Simulation summary

orthorhombic Ga2AlBP4 in Amm2, orthorhombic, -3% uniaxial deformation along [010] by DFT (r2SCAN) (remark: doubtful) → static dielectric constant 10.9
HfNbMo2N4 in P3m1 by DFT-PBEsol (remark: doubtful) → phonon-limited resistivity at 300 K 92.2 μΩ cm
hexagonal SiSn in P63mc, hexagonal, -1% biaxial strain parallel to (0001) by r²SCAN+D3(BJ)+SOC → energy relative to the unstrained cell 2.678 meV/atom, mean in-plane stress, positive in tension -1.625 GPa
cubic perovskite SrFeO3, +3% biaxial strain parallel to (110) by SOGGA → lowest optical phonon at the zone centre (negative if imaginary) 128.3 cm⁻¹
orthorhombic NiSi in Pmmn, orthorhombic by DFT-PBEsol → density of states within about 0.2 eV of the Fermi level 0.276 states/eV per atom, mean Fermi velocity 5.794 10⁵ m/s
Zn6S3SeTe2 in P3m1 by hybrid DFT (HSE06) → computed band gap 1.19 eV
trigonal Hf3C2O in P-3m1, trigonal by DFT (r2SCAN) → formation energy -1.68 eV per atom
orthorhombic Pt3Zn in Cmmm, orthorhombic by DFT (r2SCAN) → phonon-limited resistivity at 300 K 7.2 μΩ cm
tetragonal CaWO4, +0.75% biaxial strain parallel to (001) by mBJ → computed smallest direct gap 5.204 eV
tetragonal Ga2AlP2As in I-4m2, tetragonal by DFT-PBEsol → lowest optical phonon at the zone centre (negative if imaginary) 80.88 cm⁻¹, mean electronic relative permittivity 10.59, long-wavelength refractive index (mean over directions) 3.254
cubic HgTe in F-43m, cubic by DFT (r2SCAN) → bulk modulus 40 GPa; vs measured: bulk modulus 42.3 GPa
Fe3Ni2 in I4/mmm by PBEsol+DMFT → largest lasting moment of a d shell in the paramagnet 2.041 μB, largest instantaneous moment of a d shell 2.481 μB